Relaxed structures from a DFT study of Li on Sb's site in Sb2S3 (Pnma)

They can include metastable forms and reference structures, such as a clean host or a free molecule. Learned potentials proposed many of the starting structures, and made any amorphous part.

A periodic cell (LiS72Sb47), relaxed in r2SCAN+rVV10:
120
Lattice="0 11.4668 -11.2231 0 -11.4668 -11.2231 -11.522 0 -11.2231" pbc="T T T"
Sb -9.62 -1.133 -28.062
S -7.673 1.563 -27.022
S -7.696 -2.266 -26.295
Sb -9.65 2.534 -25.634
S -9.607 6.215 -25.57
S -9.615 -5.196 -25.53
S -9.628 0.49 -24.282
S -5.677 0.648 -24.191
Sb -9.627 -3.192 -23.987
Sb -5.775 -3.163 -24.034
S -11.504 3.434 -23.488
S -7.722 3.455 -23.493
S -7.684 7.157 -22.761
S -11.52 -4.314 -22.711
S -7.691 -4.263 -22.746
Sb -7.693 1.235 -22.413
Sb -3.875 1.167 -22.416
Sb -9.652 4.531 -21.759
Sb -9.548 -6.848 -21.501
Sb -5.852 4.627 -21.54
S -9.613 -1.419 -21.378
S -5.76 -1.414 -21.389
S -1.929 -1.449 -21.384
S -9.603 10.018 -21.398
S -9.553 -9.177 -20.66
S -9.607 2.29 -20.732
S -5.858 2.283 -20.722
S -1.839 2.256 -20.489
Sb -11.508 -2.539 -20.102
Sb -7.683 -2.506 -20.13
Sb -3.844 -2.534 -20.119
Sb -11.517 8.942 -20.109
Sb -7.681 8.943 -20.108
S -3.816 -6.264 -19.988
S -7.553 -6.204 -20.001
S -7.743 5.224 -19.883
S -3.939 5.164 -19.853
S -10.903 -6.234 -19.347
Sb -7.668 -8.275 -18.631
S -7.686 -0.502 -18.584
S -3.857 -0.526 -18.593
S -0.005 -0.498 -18.597
S -7.687 10.976 -18.602
Li -0.286 2.866 -18.346
Sb -3.958 3.132 -18.256
Sb -7.76 3.201 -18.336
S -9.592 -3.407 -17.819
S -5.764 -3.441 -17.826
S -1.921 -3.422 -17.836
S -9.611 8.072 -17.829
S -5.783 8.051 -17.832
S -9.914 -7.103 -17.728
S -5.731 -7.18 -17.207
S -1.911 -7.156 -17.148
S -2.107 4.199 -17.089
S -9.665 4.322 -17.123
S -5.884 4.306 -17.064
Sb -9.601 -1.151 -16.826
Sb -5.754 -1.176 -16.84
Sb -1.922 -1.166 -16.822
Sb -5.767 10.314 -16.841
Sb -11.519 -4.568 -16.086
Sb -7.671 -4.562 -16.095
Sb -3.828 -4.556 -16.066
Sb -0.005 -4.537 -16.059
Sb -7.691 6.934 -16.056
Sb -3.841 6.898 -16.073
S -0.015 1.54 -15.913
S -3.832 -10.014 -15.808
S -3.894 1.4 -15.791
S -7.742 1.451 -15.736
S -7.676 -2.315 -15.073
S -3.836 -2.287 -15.083
S -0.007 -2.262 -15.088
S -3.854 9.175 -15.082
Sb -1.957 2.706 -14.838
Sb -5.748 -8.843 -14.629
Sb -1.916 -8.917 -14.492
Sb -5.816 2.536 -14.473
Sb -9.649 2.543 -14.436
S -5.755 -5.221 -14.334
S -1.909 -5.204 -14.312
S -5.785 6.27 -14.306
S -1.927 6.258 -14.332
S -1.926 0.548 -13.067
S -5.776 0.49 -13.005
S -1.957 -10.934 -12.943
S -9.638 0.525 -12.941
Sb -9.61 -3.23 -12.809
Sb -5.76 -3.221 -12.785
Sb -1.93 8.279 -12.803
Sb -1.919 -3.204 -12.74
S -0.049 -8.032 -12.177
S -7.696 3.422 -12.235
S -3.845 3.417 -12.246
S -3.73 -7.931 -12.024
S -3.832 -4.324 -11.507
S -3.855 7.192 -11.546
S -0.013 7.165 -11.54
Sb -3.788 1.093 -11.374
Sb -0.074 1.138 -11.322
Sb -0.039 -10.287 -11.21
Sb -7.705 1.183 -11.171
Sb -5.675 4.522 -10.604
Sb -1.914 4.553 -10.468
Sb -2.027 -7.047 -10.358
S -5.756 -1.451 -10.163
S -1.915 -1.456 -10.148
S -5.765 2.314 -9.475
S -1.899 2.271 -9.533
Sb -3.846 -2.544 -8.881
S -0.016 5.208 -8.733
S -3.844 -0.517 -7.372
S -0.003 -0.516 -7.356
Sb -3.818 3.202 -7.201
Sb -0.021 3.209 -7.197
S -1.933 -3.442 -6.606
Sb -1.932 -1.175 -5.617
S -0.038 1.442 -4.515
S -0.001 -2.309 -3.866

A periodic cell (LiS36Sb23), relaxed in r2SCAN+rVV10:
60
Lattice="0 0 -11.2231 0 -11.4668 0 -11.522 0 0" pbc="T T T"
Sb -3.805 -10.268 -11.162
Sb -1.724 -7.052 -10.626
Sb -9.22 -6.666 -10.618
Sb -5.512 -6.898 -10.436
S -1.968 -1.434 -10.169
S -9.67 -1.424 -10.141
S -5.837 -1.444 -10.145
S -1.924 -9.315 -9.64
S -5.694 -9.199 -9.571
S -10.137 -8.569 -9.159
Sb -7.731 -2.556 -8.868
Sb -3.911 -2.553 -8.906
Sb -0.05 -2.544 -8.935
S -11.326 -6.913 -8.728
S -3.705 -6.278 -8.717
S -7.55 -6.207 -8.737
S -3.856 -0.553 -7.365
S -0.043 -0.561 -7.358
S -7.734 -0.548 -7.348
Sb -7.726 -8.25 -7.139
Sb -3.786 -8.247 -7.133
S -5.787 -3.459 -6.651
S -9.631 -3.48 -6.57
S -1.961 -3.488 -6.56
Li -0.019 -8.09 -6.457
S -5.746 -7.198 -5.935
S -9.39 -7.107 -5.789
S -2.134 -7.135 -5.729
Sb -9.614 -1.208 -5.592
Sb -5.794 -1.234 -5.612
Sb -1.945 -1.202 -5.644
Sb -7.732 -4.593 -4.857
S -0.009 -9.898 -4.75
Sb -3.826 -4.615 -4.827
Sb -0.021 -4.571 -4.827
S -7.691 -10.023 -4.684
S -3.883 -10.121 -4.491
S -7.696 -2.299 -3.854
S -3.91 -2.327 -3.802
S -0.03 -2.312 -3.834
Sb -9.595 -8.82 -3.514
Sb -5.779 -8.911 -3.409
Sb -1.935 -8.856 -3.416
S -5.79 -5.284 -3.067
S -9.613 -5.184 -3.075
S -1.94 -5.195 -3.069
S -9.581 -10.94 -1.967
S -1.841 -10.979 -1.856
S -5.922 -10.946 -1.82
Sb -5.734 -3.25 -1.647
Sb -9.616 -3.16 -1.554
Sb -1.933 -3.151 -1.57
S -11.468 -8.005 -1.098
S -3.809 -8.044 -1.07
S -7.672 -7.933 -1.047
Sb -7.72 -10.281 -0.26
S -7.722 -4.294 -0.276
S -3.828 -4.284 -0.302
S -0.018 -4.273 -0.31
Sb -0.026 -10.332 -0.247

A periodic cell (LiS36Sb23), relaxed in HSE06:
60
Lattice="0 0 -11.2231 0 -11.4668 0 -11.522 0 0" pbc="T T T"
Sb -3.856 -10.232 -11.156
Sb -5.795 -6.912 -10.481
Sb -9.52 -7.098 -10.397
Sb -1.973 -6.922 -10.38
S -9.622 -1.475 -10.152
S -5.796 -1.443 -10.161
S -1.939 -1.448 -10.16
S -5.714 -9.177 -9.536
S -1.979 -9.201 -9.501
S -9.733 -9.247 -9.349
Sb -7.695 -2.533 -8.895
Sb -3.864 -2.488 -8.89
Sb -0.038 -2.516 -8.88
S -3.931 -6.248 -8.797
S -7.633 -6.345 -8.726
S -0.648 -6.271 -8.19
Sb -3.799 -8.268 -7.356
S -7.692 -0.566 -7.356
S -3.851 -0.52 -7.356
S -0.004 -0.536 -7.352
Li -11.187 -8.423 -7.089
Sb -7.595 -8.302 -7.065
S -9.602 -3.431 -6.604
S -5.752 -3.425 -6.611
S -1.928 -3.386 -6.607
S -1.631 -7.069 -6.533
S -5.647 -7.167 -5.954
S -9.392 -7.261 -5.843
Sb -9.603 -1.194 -5.609
Sb -5.786 -1.195 -5.618
Sb -1.92 -1.157 -5.621
Sb -7.719 -4.566 -4.872
Sb -3.865 -4.526 -4.872
Sb -0.008 -4.542 -4.876
S -7.645 -10.056 -4.592
S -11.504 -9.917 -4.646
S -3.822 -9.907 -4.534
S -7.688 -2.309 -3.887
S -3.847 -2.3 -3.873
S -0.01 -2.303 -3.894
Sb -9.582 -8.82 -3.537
Sb -5.745 -8.888 -3.369
S -1.91 -5.213 -3.153
Sb -1.843 -8.955 -3.126
S -9.61 -5.18 -3.142
S -5.755 -5.192 -3.139
S -1.891 -10.97 -1.774
S -9.587 -10.897 -1.802
S -5.861 -10.822 -1.745
Sb -1.894 -3.259 -1.583
Sb -9.597 -3.221 -1.565
Sb -5.748 -3.232 -1.603
S -11.52 -8.067 -1.018
S -3.809 -8.04 -1.03
S -7.855 -7.976 -0.845
S -11.503 -4.318 -0.322
S -7.672 -4.305 -0.335
S -3.823 -4.302 -0.338
Sb -7.764 -10.361 -0.094
Sb -11.475 -10.313 -0.075

A periodic cell (LiS36Sb23, charge -1, net moment 1 μB), relaxed in HSE06:
60
Lattice="0 0 -11.2231 0 -11.4668 0 -11.522 0 0" pbc="T T T"
Sb -5.774 -7.013 -10.495
Sb -9.699 -6.94 -10.322
Sb -1.866 -6.949 -10.323
S -9.618 -1.45 -10.168
S -1.937 -1.451 -10.164
S -5.776 -1.454 -10.139
S -9.604 -9.231 -9.53
S -5.773 -9.238 -9.545
S -1.944 -9.237 -9.517
Sb -7.692 -2.535 -8.902
Sb -3.86 -2.539 -8.904
Sb -0.013 -2.529 -8.93
S -0.019 -6.384 -8.685
S -7.719 -6.304 -8.716
S -3.834 -6.306 -8.717
S -7.707 -0.558 -7.375
S -3.826 -0.564 -7.373
S -0.003 -0.562 -7.382
Sb -7.705 -8.247 -7.062
Sb -3.836 -8.25 -7.055
Li -0.02 -8.03 -6.736
S -5.763 -3.418 -6.652
S -9.603 -3.438 -6.6
S -1.907 -3.44 -6.598
S -5.771 -7.137 -5.919
S -9.439 -7.158 -5.788
S -2.11 -7.141 -5.791
Sb -9.609 -1.178 -5.654
Sb -5.773 -1.214 -5.621
Sb -1.94 -1.181 -5.649
Sb -7.689 -4.567 -4.868
Sb -3.798 -4.569 -4.868
Sb -11.502 -4.538 -4.879
S -0.003 -9.897 -4.713
S -7.692 -10.039 -4.557
S -3.844 -10.048 -4.559
S -11.515 -2.307 -3.887
S -7.662 -2.295 -3.903
S -3.849 -2.292 -3.907
Sb -9.594 -8.881 -3.421
Sb -1.928 -8.897 -3.414
Sb -5.765 -8.996 -3.203
S -5.745 -5.195 -3.12
S -9.576 -5.149 -3.133
S -1.916 -5.149 -3.136
S -5.775 -10.983 -1.771
S -9.641 -10.88 -1.824
S -1.911 -10.885 -1.816
Sb -9.565 -3.163 -1.609
Sb -5.734 -3.218 -1.617
Sb -1.905 -3.162 -1.61
S -7.661 -8.043 -1.055
S -3.883 -8.041 -1.032
S -0.019 -7.989 -1.011
S -11.494 -4.236 -0.385
S -7.657 -4.262 -0.35
S -3.801 -4.262 -0.349
Sb -0.021 -10.256 -0.091
Sb -7.759 -10.271 -0.035
Sb -3.813 -10.272 -0.009

A periodic cell (LiS36Sb23, charge -2), relaxed in HSE06:
60
Lattice="0 0 -11.2231 0 -11.4668 0 -11.522 0 0" pbc="T T T"
Sb -5.754 -6.991 -10.513
Sb -9.68 -6.917 -10.368
Sb -1.827 -6.916 -10.373
S -9.626 -1.47 -10.16
S -1.942 -1.469 -10.157
S -5.781 -1.468 -10.124
S -5.764 -9.223 -9.563
S -9.587 -9.209 -9.547
S -1.945 -9.207 -9.542
Sb -7.696 -2.558 -8.896
Sb -3.867 -2.563 -8.9
Sb -0.019 -2.555 -8.932
S -0.001 -6.371 -8.724
S -7.685 -6.287 -8.736
S -3.842 -6.278 -8.746
S -7.717 -0.575 -7.373
S -3.828 -0.581 -7.371
S -0.01 -0.585 -7.382
Sb -7.687 -8.196 -7.083
Sb -3.819 -8.185 -7.091
Li -0.001 -7.928 -6.763
S -5.769 -3.427 -6.654
S -9.609 -3.453 -6.591
S -1.912 -3.454 -6.588
S -5.753 -7.135 -5.898
S -9.412 -7.142 -5.775
S -2.101 -7.122 -5.779
Sb -9.608 -1.183 -5.648
Sb -5.774 -1.223 -5.615
Sb -1.944 -1.184 -5.645
Sb -11.512 -4.551 -4.875
Sb -7.704 -4.592 -4.871
Sb -3.798 -4.595 -4.869
S -0.011 -9.911 -4.733
S -7.714 -10.064 -4.563
S -3.84 -10.065 -4.568
S -7.67 -2.307 -3.908
S -3.858 -2.304 -3.912
S -0.001 -2.316 -3.884
Sb -9.61 -8.914 -3.414
Sb -1.944 -8.928 -3.408
Sb -5.778 -9.026 -3.187
S -9.582 -5.152 -3.124
S -5.752 -5.203 -3.111
S -1.927 -5.151 -3.126
S -5.77 -11.022 -1.773
S -9.646 -10.916 -1.816
S -1.895 -10.921 -1.812
Sb -9.57 -3.156 -1.608
Sb -5.744 -3.217 -1.624
Sb -1.916 -3.153 -1.608
S -7.65 -8.076 -1.077
S -3.884 -8.073 -1.078
S -0.006 -8.006 -1.007
S -11.505 -4.233 -0.388
S -7.667 -4.258 -0.349
S -3.815 -4.255 -0.349
Sb -0.012 -10.261 -0.087
Sb -7.752 -10.271 -0.032
Sb -3.801 -10.266 -0.022

A periodic cell (LiS36Sb23), relaxed in DD-RSH-CAM:
60
Lattice="0 0 -11.2231 0 -11.4668 0 -11.522 0 0" pbc="T T T"
Sb -3.857 -10.236 -11.156
Sb -5.797 -6.911 -10.483
Sb -9.526 -7.097 -10.393
Sb -1.972 -6.919 -10.383
S -9.623 -1.474 -10.156
S -5.798 -1.441 -10.165
S -1.94 -1.447 -10.164
S -5.716 -9.179 -9.533
S -1.978 -9.201 -9.5
S -9.734 -9.252 -9.348
Sb -7.696 -2.536 -8.896
Sb -3.865 -2.49 -8.891
Sb -0.038 -2.519 -8.881
S -3.931 -6.247 -8.797
S -7.636 -6.341 -8.724
S -0.644 -6.269 -8.189
Sb -3.793 -8.271 -7.355
S -7.693 -0.565 -7.358
S -3.852 -0.518 -7.357
S -0.004 -0.534 -7.354
Li -11.187 -8.425 -7.089
Sb -7.597 -8.304 -7.064
S -9.603 -3.433 -6.605
S -5.752 -3.427 -6.612
S -1.928 -3.388 -6.608
S -1.622 -7.065 -6.534
S -5.647 -7.168 -5.952
S -9.397 -7.259 -5.843
Sb -9.604 -1.191 -5.608
Sb -5.787 -1.193 -5.617
Sb -1.92 -1.155 -5.62
Sb -7.718 -4.568 -4.873
Sb -3.864 -4.529 -4.873
Sb -0.008 -4.543 -4.877
S -11.506 -9.917 -4.652
S -7.644 -10.058 -4.596
S -3.819 -9.908 -4.538
S -7.689 -2.307 -3.886
S -3.847 -2.298 -3.872
S -0.011 -2.3 -3.893
Sb -9.583 -8.82 -3.538
Sb -5.744 -8.885 -3.372
S -1.91 -5.215 -3.152
Sb -1.842 -8.955 -3.124
S -9.61 -5.182 -3.14
S -5.754 -5.194 -3.138
S -1.893 -10.974 -1.774
S -9.586 -10.899 -1.802
S -5.86 -10.824 -1.746
Sb -1.894 -3.256 -1.581
Sb -9.596 -3.218 -1.564
Sb -5.747 -3.229 -1.602
S -11.521 -8.066 -1.019
S -3.81 -8.037 -1.03
S -7.856 -7.973 -0.845
S -11.502 -4.32 -0.319
S -7.67 -4.306 -0.331
S -3.822 -4.304 -0.334
Sb -7.763 -10.361 -0.088
Sb -11.477 -10.316 -0.071

A periodic cell (LiS36Sb23, charge -1, net moment 1 μB), relaxed in DD-RSH-CAM:
60
Lattice="0 0 -11.2231 0 -11.4668 0 -11.522 0 0" pbc="T T T"
Sb -5.774 -7.01 -10.496
Sb -9.699 -6.937 -10.325
Sb -1.866 -6.947 -10.326
S -9.619 -1.449 -10.171
S -1.939 -1.449 -10.167
S -5.777 -1.453 -10.143
S -9.604 -9.232 -9.531
S -5.773 -9.239 -9.543
S -1.944 -9.239 -9.516
Sb -7.693 -2.539 -8.903
Sb -3.861 -2.543 -8.905
Sb -0.014 -2.532 -8.931
S -0.02 -6.385 -8.682
S -7.72 -6.302 -8.714
S -3.833 -6.303 -8.715
S -7.707 -0.557 -7.377
S -3.826 -0.562 -7.375
S -0.003 -0.56 -7.384
Sb -3.834 -8.252 -7.054
Sb -7.706 -8.249 -7.062
Li -0.02 -8.031 -6.734
S -5.763 -3.419 -6.654
S -9.603 -3.44 -6.601
S -1.906 -3.442 -6.599
S -5.77 -7.137 -5.915
S -9.442 -7.157 -5.784
S -2.107 -7.139 -5.787
Sb -9.61 -1.176 -5.653
Sb -5.773 -1.211 -5.622
Sb -1.939 -1.179 -5.648
Sb -7.688 -4.569 -4.869
Sb -3.797 -4.57 -4.869
Sb -11.502 -4.54 -4.88
S -0.003 -9.896 -4.72
S -7.693 -10.04 -4.56
S -3.844 -10.049 -4.563
S -11.515 -2.304 -3.886
S -7.662 -2.293 -3.901
S -3.849 -2.289 -3.905
Sb -9.595 -8.879 -3.423
Sb -1.928 -8.896 -3.417
Sb -5.765 -8.994 -3.202
S -5.744 -5.197 -3.118
S -1.915 -5.15 -3.135
S -9.576 -5.15 -3.131
S -5.776 -10.986 -1.771
S -9.641 -10.882 -1.825
S -1.912 -10.888 -1.817
Sb -9.564 -3.159 -1.608
Sb -5.733 -3.216 -1.616
Sb -1.904 -3.158 -1.61
S -7.661 -8.043 -1.056
S -3.884 -8.041 -1.032
S -0.02 -7.987 -1.011
S -11.492 -4.237 -0.382
S -7.656 -4.263 -0.346
S -3.799 -4.263 -0.345
Sb -0.021 -10.258 -0.088
Sb -7.758 -10.274 -0.033
Sb -3.814 -10.275 -0.008

A periodic cell (LiS36Sb23, charge -2), relaxed in DD-RSH-CAM:
60
Lattice="0 0 -11.2231 0 -11.4668 0 -11.522 0 0" pbc="T T T"
Sb -5.754 -6.988 -10.515
Sb -9.679 -6.916 -10.37
Sb -1.827 -6.915 -10.375
S -9.627 -1.467 -10.164
S -1.944 -1.467 -10.161
S -5.782 -1.466 -10.127
S -5.764 -9.224 -9.562
S -9.587 -9.211 -9.547
S -1.945 -9.209 -9.541
Sb -7.697 -2.561 -8.898
Sb -3.869 -2.566 -8.902
Sb -0.02 -2.558 -8.933
S -0.001 -6.371 -8.721
S -7.686 -6.285 -8.734
S -3.842 -6.275 -8.745
S -7.717 -0.573 -7.375
S -3.829 -0.579 -7.374
S -0.01 -0.583 -7.384
Sb -7.688 -8.199 -7.082
Sb -3.817 -8.188 -7.09
Li -0.001 -7.929 -6.762
S -5.77 -3.429 -6.655
S -9.61 -3.455 -6.592
S -1.912 -3.456 -6.589
S -5.752 -7.135 -5.895
S -9.415 -7.141 -5.772
S -2.098 -7.121 -5.776
Sb -9.608 -1.181 -5.647
Sb -5.775 -1.221 -5.616
Sb -1.944 -1.182 -5.644
Sb -11.511 -4.552 -4.875
Sb -7.704 -4.593 -4.872
Sb -3.798 -4.596 -4.87
S -0.011 -9.909 -4.74
S -7.714 -10.064 -4.567
S -3.841 -10.066 -4.572
S -7.67 -2.304 -3.906
S -3.858 -2.301 -3.911
S -0.001 -2.313 -3.883
Sb -9.611 -8.911 -3.416
Sb -1.944 -8.926 -3.41
Sb -5.778 -9.023 -3.187
S -9.583 -5.154 -3.122
S -5.752 -5.205 -3.108
S -1.926 -5.152 -3.124
S -5.771 -11.023 -1.774
S -9.645 -10.918 -1.817
S -1.895 -10.924 -1.813
Sb -9.569 -3.153 -1.605
Sb -5.743 -3.215 -1.622
Sb -1.915 -3.15 -1.606
S -7.651 -8.075 -1.077
S -3.884 -8.072 -1.078
S -0.006 -8.004 -1.007
S -11.504 -4.235 -0.384
S -7.666 -4.261 -0.345
S -3.813 -4.258 -0.344
Sb -0.012 -10.262 -0.085
Sb -7.752 -10.275 -0.031
Sb -3.802 -10.27 -0.021
